compound	space group	case	theory	result	measured
Li3Ni2Sc3O8	#22	-	r²SCAN+U	net magnetization 0.00 μ_B/atom	-
K2B2S3O13	P1	gap: HSE06	the Bethe-Salpeter equation (on r²SCAN's bands, from HSE06's gap)	first bright exciton energy (based on the HSE06 gap) 7.11 eV	-
Cs7Co2O6(O2)2	Fmmm	-	HSE06	E_g^HSE06 2.41 eV	-
RaCd2As2	#139	-	HSEsol	net magnetization 0.00 μ_B/atom	-
Co2O(PO4)	#141	-	r²SCAN+U	mass density 4.41 g cm⁻³; decomposition energy (negative if stable) 41 meV per atom; density of states at the Fermi energy 0.06 per eV per atom	-
VAsO4	Cmcm	-	r²SCAN+U	maximum local magnetic moment 1.51 μB; magnetization 0.00 T; ferromagnetic stabilization energy relative to the lowest competing magnetic order -22 meV per magnetic atom	-
EuMgHF3	#36	-	r²SCAN	atomic volume 13.3 Å3/atom	-
half-Heusler MnNiAs	-	double counting: fixed, kelvin: 600	PBEsol+DMFT at 600 K with a fixed double counting	magnetic-ion character at the poorer band edge in DMFT, set to 0 if gapless or if a wide band determines the gap 0.0 %	-
Hf6Pd3Au4Sn7	#146	-	r²SCAN	mass density 11.04 g cm⁻³; decomposition energy (negative if stable) 1 meV per atom; cohesion energy 4.93 eV/atom	-
TmAgP2Se6	P-31c	-	r²SCAN+rVV10	atomic volume 25.1 Å3/atom	-
K2ZnF4	Fd-3m	compare: structure	PBEsol	PBEsol equilibrium volume 17.33 Å3/atom; PBEsol formation energy -2.525 eV/atom	K2ZnF4 (I4/mmm): volume = 15.42 Å³/atom (diffraction)
ordered Hg0.25Zn0.75Te	#115	-	r²SCAN	net magnetization 0.00 μ_B/atom	-
AgPN2	#122	-	HSE06	calculated direct band gap 4.16 eV	-
LuMnAl	P4122	-	r²SCAN	maximum local magnetic moment 3.52 μB; magnetization 0.00 T; abs((N_↑ − N_↓)/(N_↑ + N_↓)) at E_F 0.0 %; ferromagnetic stabilization energy relative to the lowest competing magnetic order -167 meV per magnetic atom	-
BiSe2	#12	-	r²SCAN+rVV10	net magnetization 0.00 μ_B/atom	-
Rb2HfF6	#225	-	PBE	formation enthalpy -3.39 eV/atom	-
GaRuO4	#14	-	r²SCAN	maximum spin polarization of the current over all directions 0.0 %; maximum altermagnetic spin splitting 0.00 eV; avg. altermagnetic splitting ΔE_avg 0.000 eV; stabilization energy of the best altermagnetic state over the best non-altermagnetic state -3.1 meV per magnetic atom	-
ScNbCo4	F-43m	-	LDA	net magnetization 0.00 μ_B/atom	-
Al2CO	#26	-	r²SCAN	formation enthalpy -1.44 eV/atom	-
CuFeS2	#26	-	r²SCAN	formation enthalpy -0.53 eV/atom	CuFeS2 (tetragonal, I-42d): formation enthalpy = -190.4 kJ/mol (298 K)
MS2-LiB	-	-	r²SCAN	mass density 1.29 g cm⁻³; decomposition energy (negative if stable) 41 meV per atom; cohesion energy 4.08 eV/atom; density of states at the Fermi energy 0.15 per eV per atom	-
BaSiN2	#64	-	r²SCAN	atomic volume 15.2 Å3/atom	volume = 15.09 Å³/atom (150 K, diffraction)
LuCuBeS3	#36	-	r²SCAN	net magnetization 0.00 μ_B/atom	-
half-Heusler ZrCoSb	F-43m	-	PBE	calculated direct band gap 1.75 eV	-